Simulation summary

When tetragonal SnPb2CaTe4 [P4/mmm] (keeping the SrPb2SnTe4 lattice) is calculated with r2SCAN (remark: doubtful), the direction-averaged optical dielectric constant is 19.01 and the orientationally averaged refractive index in the long-wavelength limit is 4.361.
We ran vdW-DF2 on Mg2La3Ag [P4/mmm] and found that its D(E) averaged from about 0.2 eV below to about 0.2 eV above EF is 1.083 states/eV per atom.
When monoclinic Ga3GdO6 [C2/m] is calculated with HSE06, the calculated band gap is 4.4 eV.
When AsSeBr [P3m1] (on the lattice of AsSeCl) is calculated with HSE06+D3(BJ), the calculated smallest direct gap is 1.395 eV.
When trigonal Au2KRbSe2 [P-3m1] is calculated with PET-OMat-S+D3(BJ) (machine-learned potential), the heat of formation is -0.6 eV atom⁻¹.
When monoclinic In2CdSiAsP3 [Cm] is calculated with mBEEF (remark: doubtful: it includes the strain energy of another functional's geometry), the mixing enthalpy with respect to I-42m CdIn2SiAs4 and I-42m CdIn2SiP4 is 3.299 meV atom⁻¹.
When rhombohedral AuNb2C [R-3m] is calculated with MACE-MPA-0 (machine-learned potential), the lowest ω_opt(Γ) (< 0 if imaginary) is 68.79 cm⁻¹.
When rock-salt InTe (uniaxial strain ε = -1% along [111]) is calculated with N12, the D(E) averaged from about 0.2 eV below to about 0.2 eV above EF is 0.485 states/eV per atom, the average Fermi velocity is 9.549 10⁵ m/s, the E_strain is 0.407 meV atom⁻¹ and the tension-positive uniaxial stress is -0.378 GPa.
When cubic Rh3HfB [Pm-3m] is calculated with AM05, the heat of formation is -0.8 eV atom⁻¹.
When rutile GeO2 [P42/mnm] is calculated with SOGGA11, the ε(0) is 15. Experiment gives it a static permittivity of 14.5 (single crystal, in the basal plane, infrared reflectance).
When cubic NiIr [Pm-3m] (keeping the IrAl lattice) is calculated with LDA, the magnetic moment is 0.0 μ_B/atom.
When rhombohedral SnCdPb2Se4 [R-3m] is calculated with r2SCAN (remark: without LO-TO splitting), the top zone-centre optical mode is 159 cm⁻¹.
When Cs4HCl2Br [P2/m] is calculated with PBEsol, the heat of formation is -1.5 eV atom⁻¹.
When tetragonal Co8W [I4/mmm] is calculated with r2SCAN, the magnetic moment is 1.4 μ_B/atom.
When tetragonal CuCdPt2 [P4mm] (keeping the Pt2AuCu lattice) is calculated with PBEsol, the phonon contribution to the basal-plane electrical resistivity at 300 K is 4.872 μΩ·cm, the electron-phonon coupling constant λ is 0.206 and the electron mean free path at 300 K is 16.14 nm.
When ZrSSe [P63mc] is calculated with HSE06+D3(BJ), the calculated band gap is 1.2 eV. As measured, ZrSSe (P-3m1) has a band gap of 1.46 eV (single crystal, n-type, approximate).
When orthorhombic Sn3C2Ge [Imm2] is calculated with r2SCAN, the heat of formation is 0.6 eV atom⁻¹.
We ran PBEsol on tetragonal PdZr2H2 [I4/mmm] and found that its D(E) averaged from about 0.2 eV below to about 0.2 eV above EF is 0.606 states/eV per atom, its polarization-averaged intraband plasma energy is 4.942 eV, its unscreened plasma energy in the basal plane is 5.039 eV, its Drude plasma energy ħω_p along the c axis is 4.744 eV, its product of resistivity and electron mean free path, averaged over directions is 9.552 10⁻¹⁶ Ω m² and its ρλ figure of merit for basal-plane transport is 9.332 10⁻¹⁶ Ω m².
When orthorhombic MgBaO2 [Pnma] is calculated with LDA, the mh* (harmonic average over directions) is 1.351 m_e.
We ran PBEsol on LiMoOsGa [F-43m] and found that its average volume per atom is 14 Å³/atom.
We ran HISS on MgRh2NiC [P4/mmm] (-2.4% biaxial strain in the (110) plane, other dimensions held) (remark: without LO-TO splitting) and found that its top zone-centre optical mode is 579 cm⁻¹.
We ran r2SCAN on CaS2 [I4/mcm] and found that its lowest ω_opt(Γ) (< 0 if imaginary) is 123.9 cm⁻¹, its lattice thermal conductivity at 300 K, averaged over x, y and z is 7.005 W/m-K, its lattice thermal conductivity perpendicular to the c axis at 300 K is 7.690 W/m-K, its κph ∥ c at 300 K is 5.633 W/m-K and its isotropic average of the lattice thermal conductivity tensor at 300 K in the absence of isotopic disorder is 7.162 W/m-K.
When orthorhombic SnAuSb [Pmn21] (keeping the NiSnSb lattice) is calculated with r2SCAN, the D(E) averaged from about 0.2 eV below to about 0.2 eV above EF is 0.395 states/eV per atom, the polarization-averaged intraband plasma energy is 5.713 eV and the product of resistivity and electron mean free path, averaged over directions is 13.01 10⁻¹⁶ Ω m².
We ran PBEsol on CaMgAgLa [F-43m] and found that its B0 is 40 GPa.
When trigonal Ti3S2Se4 [P-3m1] is calculated with r2SCAN, the D(E) averaged from about 0.2 eV below to about 0.2 eV above EF is 0.235 states/eV per atom.
When monoclinic MgSbSe2I [C2/m] (uniaxial strain ε = +0.8% along [100]) is calculated with HISS, the calculated smallest direct gap is 2.210 eV.
We ran PBEsol on hexagonal Sn2Al3CuY3 [P-62m] and found that its B0 is 80 GPa.
We ran PBEsol on tetragonal V8MoNb3 [P-4m2] and found that its average volume per atom is 15 Å³/atom.
When tetragonal AlSnY2C [P4/mmm] is calculated with vdW-DF2, the average volume per atom is 22 Å³/atom.
When monoclinic MoW4Nb [C2/m] (uniaxial strain ε = -1.5% along [010]) is calculated with r2SCAN, the calculated band gap is 0.0 eV.
We ran rev-vdW-DF2 on tetragonal B2NP [P-4m2] and found that its mh* (harmonic average over directions) is 0.281 m_e.
We ran GFN1-xTB (tight binding) on Sn5Si2C [P3m1] (remark: without LO-TO splitting) and found that its top zone-centre optical mode is 812 cm⁻¹.